DFT results

crystal	symmetry	system	experiment	functional	remark	result
LuScV2O8	I-4m2	-	-	WC	-	volume 12.2 Å³/atom
Pt$_{8}$AgAu	P2/m	-	-	PBEsol+SOC	-	density of states within about 0.2 eV of the Fermi level 1.248 states/eV per atom
Mo$_{3}$Si$_{4}$Ge$_{2}$	C2	-	-	PBEsol+DMFT	-	largest lasting moment of a d shell in the paramagnet 0.066 μB; largest instantaneous moment of a d shell 1.693 μB
Ga$_{4}$SiO$_{8}$	C2/m	(001) biaxial strain, ε = +4.5%	-	r2SCAN	-	volume 11.1 Å³/atom
LaPdNi$_{4}$	Cmmm	-	-	r2SCAN	-	calculated band gap 0.00 eV
Mg$_{2}$ScNbO$_{6}$	R3	-	-	r2SCAN	doubtful	electron effective mass 2.18 m_e
Br$_{4}$ICl$_{3}$	Imm2	-	-	LDA	-	bulk modulus 16 GPa
Pt$_{3}$Cu	I4/mmm	-	-	PBEsol	-	volume 14.2 Å³/atom
LaCr$_{2}$SiGeC	P4mm	-	-	HSE06	-	density of states within about 0.4 eV of the Fermi level 0.320 states/eV per atom; spin polarisation near the Fermi level 28.08 %; largest spin moment on one atom 2.304 μB
Zr4Se3S5	Cm	-	-	HSE06+D3(BJ)	-	calculated smallest direct gap 1.191 eV; hole mass (harmonic mean over directions) 0.488 m_e
Zr$_{2}$CoIr$_{3}$In$_{2}$	C222	-	-	PBEsol	-	density of states within about 0.2 eV of the Fermi level 0.313 states/eV per atom
FeNi$_{2}$HgN	P4/mmm	-	-	LAK	-	magnetic moment 0.58 μB/atom
LiScSTe	P3m1	-	-	HSE06	-	volume 23.8 Å³/atom
Sr$_{5}$Mg	R32	-	-	r2SCAN	-	Drude plasma energy (mean over directions) 2.336 eV; Drude plasma energy (in the basal plane) 1.898 eV; Drude plasma energy (along c) 3.027 eV; resistivity times mean free path, ρλ (mean over directions) 30.40 10⁻¹⁶ Ω m²; resistivity times mean free path, ρλ (in the basal plane) 44.11 10⁻¹⁶ Ω m²; resistivity times mean free path, ρλ (along c) 18.75 10⁻¹⁶ Ω m²
sinoite (Si$_{2}$N$_{2}$O)	-	-	refractive index = 1.855 (sinoite, at 589 nm, middle principal value)	G0W0+BSE	-	refractive index at 589 nm with excitons 1.851
TaNiCo	P6$_{3}$/mmc	constrained to the TaIrCo lattice	-	LDA	-	density of states within about 0.2 eV of the Fermi level 0.936 states/eV per atom; largest spin moment on one atom 0.000 μB
GeO$_{2}$	Pna2$_{1}$	-	GeO2 (rutile-type, P42/mnm): highest zone-centre phonon = 873 cm⁻¹ (300 K, micro-Raman spectroscopy)	HSE06	without LO-TO splitting	highest zone-center phonon 978 cm-1
CaAl$_{2}$Se$_{4}$	I422	-	-	PBEsol	-	volume 24.3 Å³/atom
Li$_{6}$H$_{5}$F	C2/m	-	-	PBEsol	-	mean electronic relative permittivity 3.715; long-wavelength refractive index (mean over directions) 1.927
InGa$_{2}$Al$_{2}$P$_{5}$	I$\bar{4}$m2	-	-	HSE06	-	density 3.586 g/cm³; mean distance to the nearest neighbour 2.391 Å; lattice constant a 3.926 Å; lattice constant c 27.83 Å; mean distance from the P site to its 4 nearest neighbours 2.407 Å
Al2AsSb	P-4m2	-	-	PBEsol+D3(BJ)	-	formation energy -0.17 eV/atom
Pb$_{2}$Cd$_{2}$SeTe$_{3}$	Pm	-	-	PBEsol	-	electron effective mass 0.11 m_e
delafossite LaCuO2	R-3m	-	-	PET-OMAD-S (machine-learned potential)	-	lowest optical phonon at the zone centre (negative if imaginary) 101.1 cm⁻¹
Sr$_{3}$CdS$_{4}$	Pm$\bar{3}$m	-	-	SevenNet-l3i5+D3(BJ) (machine-learned potential)	-	volume 25.4 Å³/atom